DFT results

1. In2SiO5 in Pnnm, No. 58: r²SCAN lattice thermal conductivity along a at 300 K by the Boltzmann equation in r2SCAN 4.67 W/(m K), lattice thermal conductivity along b at 300 K by the Boltzmann equation in r2SCAN 7.09 W/(m K), lattice thermal conductivity along c at 300 K by the Boltzmann equation in r2SCAN 7.38 W/(m K), free path beyond which half of the heat is carried at 300 K by the Boltzmann equation in r2SCAN 63.4 nm, mean lattice thermal conductivity with one isotope of each element at 300 K by the Boltzmann equation in r2SCAN 6.40 W/(m K), share of the heat-carrying phonons' scattering that is by four-phonon collisions at 300 K by the Boltzmann equation in r2SCAN 7.0 %
2. Be2ZnTe3 in Cc, No. 9: r²SCAN lattice thermal conductivity along a at 300 K by the Boltzmann equation in r2SCAN 18.09 W/(m K), lattice thermal conductivity along b at 300 K by the Boltzmann equation in r2SCAN 16.04 W/(m K), lattice thermal conductivity along c at 300 K by the Boltzmann equation in r2SCAN 17.87 W/(m K), free path beyond which half of the heat is carried at 300 K by the Boltzmann equation in r2SCAN 212.8 nm, mean lattice thermal conductivity with one isotope of each element at 300 K by the Boltzmann equation in r2SCAN 18.83 W/(m K), share of the heat-carrying phonons' scattering that is by four-phonon collisions at 300 K by the Boltzmann equation in r2SCAN 7.0 %
3. Ga4GeSb2Te in I-42m: r²SCAN lattice thermal conductivity along a at 300 K by the Boltzmann equation in r2SCAN 13.37 W/(m K), lattice thermal conductivity along b at 300 K by the Boltzmann equation in r2SCAN 13.37 W/(m K), lattice thermal conductivity along c at 300 K by the Boltzmann equation in r2SCAN 12.41 W/(m K), free path beyond which half of the heat is carried at 300 K by the Boltzmann equation in r2SCAN 127.5 nm, mean lattice thermal conductivity with one isotope of each element at 300 K by the Boltzmann equation in r2SCAN 13.34 W/(m K), share of the heat-carrying phonons' scattering that is by four-phonon collisions at 300 K by the Boltzmann equation in r2SCAN 10.5 %
4. LiSi2N3 in Cmc21, No. 36: r²SCAN lattice thermal conductivity along a at 300 K by the Boltzmann equation in r2SCAN 50.35 W/(m K), lattice thermal conductivity along b at 300 K by the Boltzmann equation in r2SCAN 70.00 W/(m K), lattice thermal conductivity along c at 300 K by the Boltzmann equation in r2SCAN 66.65 W/(m K), free path beyond which half of the heat is carried at 300 K by the Boltzmann equation in r2SCAN 138.7 nm, mean lattice thermal conductivity with one isotope of each element at 300 K by the Boltzmann equation in r2SCAN 65.44 W/(m K), share of the heat-carrying phonons' scattering that is by four-phonon collisions at 300 K by the Boltzmann equation in r2SCAN 6.9 %
5. benitoite-type TiBaSi3O9: r²SCAN lattice thermal conductivity along a at 300 K by the Boltzmann equation in r2SCAN 2.50 W/(m K), lattice thermal conductivity along b at 300 K by the Boltzmann equation in r2SCAN 2.50 W/(m K), lattice thermal conductivity along c at 300 K by the Boltzmann equation in r2SCAN 4.42 W/(m K), free path beyond which half of the heat is carried at 300 K by the Boltzmann equation in r2SCAN 8.5 nm, mean lattice thermal conductivity with one isotope of each element at 300 K by the Boltzmann equation in r2SCAN 3.19 W/(m K), share of the heat-carrying phonons' scattering that is by four-phonon collisions at 300 K by the Boltzmann equation in r2SCAN 7.0 %
6. Ca2BaO3 in P-3m1, No. 164: r²SCAN lattice thermal conductivity along a at 300 K by the Boltzmann equation in r2SCAN 4.33 W/(m K), lattice thermal conductivity along b at 300 K by the Boltzmann equation in r2SCAN 4.33 W/(m K), lattice thermal conductivity along c at 300 K by the Boltzmann equation in r2SCAN 3.28 W/(m K), free path beyond which half of the heat is carried at 300 K by the Boltzmann equation in r2SCAN 9.5 nm, mean lattice thermal conductivity with one isotope of each element at 300 K by the Boltzmann equation in r2SCAN 4.00 W/(m K), share of the heat-carrying phonons' scattering that is by four-phonon collisions at 300 K by the Boltzmann equation in r2SCAN 9.6 %
7. Co4MnS8 in C2/m: r²SCAN (remark: without scattering by electrons or spins; metallic, and in good metals electrons carry most of the heat; the lattice part leaves out scattering by electrons, so may be too high) lattice thermal conductivity along a at 300 K by the Boltzmann equation in r2SCAN 2.56 W/(m K), lattice thermal conductivity along b at 300 K by the Boltzmann equation in r2SCAN 13.61 W/(m K), lattice thermal conductivity along c at 300 K by the Boltzmann equation in r2SCAN 9.64 W/(m K), mean lattice thermal conductivity with one isotope of each element at 300 K by the Boltzmann equation in r2SCAN 10.55 W/(m K), lattice thermal conductivity in its best direction at 300 K by the Boltzmann equation in r2SCAN 15.35 W/(m K)
8. ordered Mg0.5Hg0.5SnP2 in I-4, No. 82: r2SCAN+rVV10 lattice thermal conductivity along a at 300 K by the Boltzmann equation in r2SCAN 4.81 W/(m K), lattice thermal conductivity along b at 300 K by the Boltzmann equation in r2SCAN 4.81 W/(m K), lattice thermal conductivity along c at 300 K by the Boltzmann equation in r2SCAN 3.84 W/(m K), free path beyond which half of the heat is carried at 300 K by the Boltzmann equation in r2SCAN 125.8 nm, mean lattice thermal conductivity with one isotope of each element at 300 K by the Boltzmann equation in r2SCAN 4.61 W/(m K), share of the heat-carrying phonons' scattering that is by four-phonon collisions at 300 K by the Boltzmann equation in r2SCAN 20.8 %
9. PtHf6C4 in Cmcm, No. 63: r2SCAN+rVV10 (remark: without scattering by electrons; metallic, and in good metals electrons carry most of the heat; the lattice part leaves out scattering by electrons, so may be too high) lattice thermal conductivity along a at 300 K by the Boltzmann equation in r2SCAN 22.10 W/(m K), lattice thermal conductivity along b at 300 K by the Boltzmann equation in r2SCAN 13.50 W/(m K), lattice thermal conductivity along c at 300 K by the Boltzmann equation in r2SCAN 9.04 W/(m K), mean lattice thermal conductivity with one isotope of each element at 300 K by the Boltzmann equation in r2SCAN 15.73 W/(m K), lattice thermal conductivity in its best direction at 300 K by the Boltzmann equation in r2SCAN 22.10 W/(m K)
10. CdGa4As4S in R3m: r²SCAN lattice thermal conductivity along a at 300 K by the Boltzmann equation in r2SCAN 19.40 W/(m K), lattice thermal conductivity along b at 300 K by the Boltzmann equation in r2SCAN 19.40 W/(m K), lattice thermal conductivity along c at 300 K by the Boltzmann equation in r2SCAN 9.34 W/(m K), free path beyond which half of the heat is carried at 300 K by the Boltzmann equation in r2SCAN 92.7 nm, mean lattice thermal conductivity with one isotope of each element at 300 K by the Boltzmann equation in r2SCAN 16.42 W/(m K), share of the heat-carrying phonons' scattering that is by four-phonon collisions at 300 K by the Boltzmann equation in r2SCAN 12.6 %
11. ZnBa2Si2O7 in C2/c, No. 15: r²SCAN lattice thermal conductivity along a at 300 K by the Boltzmann equation in r2SCAN 3.50 W/(m K), lattice thermal conductivity along b at 300 K by the Boltzmann equation in r2SCAN 2.77 W/(m K), lattice thermal conductivity along c at 300 K by the Boltzmann equation in r2SCAN 3.59 W/(m K), free path beyond which half of the heat is carried at 300 K by the Boltzmann equation in r2SCAN 38.1 nm, mean lattice thermal conductivity with one isotope of each element at 300 K by the Boltzmann equation in r2SCAN 3.20 W/(m K), share of the heat-carrying phonons' scattering that is by four-phonon collisions at 300 K by the Boltzmann equation in r2SCAN 6.6 %
12. TiO2 in P21/m, No. 11: r²SCAN lattice thermal conductivity along a at 300 K by the Boltzmann equation in r2SCAN 9.77 W/(m K), lattice thermal conductivity along b at 300 K by the Boltzmann equation in r2SCAN 9.69 W/(m K), lattice thermal conductivity along c at 300 K by the Boltzmann equation in r2SCAN 9.08 W/(m K), free path beyond which half of the heat is carried at 300 K by the Boltzmann equation in r2SCAN 13.9 nm, mean lattice thermal conductivity with one isotope of each element at 300 K by the Boltzmann equation in r2SCAN 9.69 W/(m K), share of the heat-carrying phonons' scattering that is by four-phonon collisions at 300 K by the Boltzmann equation in r2SCAN 7.1 % [lab value: TiO2 (P42/mnm): thermal conductivity 6.5 W/(m K) (in the basal plane, 295 K, time-domain thermoreflectance); TiO2 (rutile, P42/mnm): thermal conductivity 12.6 W/(m K) (single crystal, along c, 313 K)]